Hg2ZnTe3 in C2 by PBE -> volume per atom 31 Å3/atom
YSc4N5 in #12 by PBEsol -> volume per atom 12 Å3/atom
ZrPtSe4 in #10 by PET-MAD-S 1.6+D3(BJ) (machine-learned potential) -> volume per atom 23 Å3/atom
BaSr2TiMoO8 in #160 by PET-MAD-S 1.6 (machine-learned potential) -> volume per atom 16 Å3/atom
ordered CuCl0.5Br0.5 in #26 by SevenNet-0 (machine-learned potential) -> volume per atom 21 Å3/atom
AgCuAu2Sn2 in #63 by PET-OMat-S (machine-learned potential) -> volume per atom 20 Å3/atom
HfGeTi2O8 in P3 by PBEsol -> volume per atom 24 Å3/atom
rock-salt SnP in Fm-3m by PBE -> volume per atom 22 Å3/atom
ScGaIn2O6 in #146 by SevenNet-l3i5 (machine-learned potential) -> volume per atom 12 Å3/atom
In2S3 in R-3c by SevenNet-l3i5+D3(BJ) (machine-learned potential) -> volume per atom 22 Å3/atom; vs expt.: volume = 21.83 Å³/atom (diffraction)
NaBiZr2O6 in #12 by SevenNet-l3i5 (machine-learned potential) -> volume per atom 17 Å3/atom
ordered In0.75Ga0.25Se0.75S0.25 in #6 by PET-OMat-S+D3(BJ) (machine-learned potential) -> volume per atom 27 Å3/atom